Simulation summary

compound	space group	system	theory	theoretical band gap [eV]	experimental value
Pd6GeSi2	P-62m	-	optB88-vdW	0.00	-
TeCrO6	Pm	-	PBE	0.73	-
ZnSnO3	C2/m	-	HSE06@PBE	2.36	ZnSnO3 (phase not stated): band gap = 3.5 eV (1e+20 carriers per cm³)
ferroelectric orthorhombic ZrO2	-	(100) face, 7.9 Å thick layer	LDA	3.46	ZrO2 (phase not stated): band gap = 5.8 eV (gate oxide)
Li2ClI	R-3m	(11-20) face, 6.0 Å thick layer	HSE06	4.46	-
Mo2S3Se	Pm	atomically thin sheet, 1-layer	HSE06@PBE	2.26	Mo2S3Se (alloy, P63/mmc): optical gap = 1.79 eV (1 layer, photoluminescence)
In2NP	P3m1	(11-20) face, 7.8 Å thick layer	PBE	0.66	-
tetragonal Sr2MgWO6	-	-	HSE06@PBE	4.82	optical gap = 3.6 eV (at room temperature, from the onset of optical absorption)
Ga2AlAsSb2	Imm2	(100) face, 4.3 Å thick layer	HSE06@PBE	1.37	-
cotunnite-type CaH2	Pnma	(100) surface, 5.9 Å film	PBE+D3	3.32	-
rhombohedral BiI3	R-3	-	r2SCAN+rVV10	2.66	band gap = 1.73 eV
RuNiSi4	-	(101) thin film, film thickness ~13 Å, {111}-oriented with respect to the parent cubic axes, Al in place of the outermost Si	PBEsol	0.00	-
LaY3O6	P3m1	(11-20) surface, 7.4 Å film	r2SCAN	3.28	-
ScGe2SbSe5	P3m1	-	LDA	0.56	-
ZnCdIn4O8	F-43m	-	HSE06@PBE	2.60	-
InAlAsP	Pmn21	-	r2SCAN+D3(BJ)	1.17	-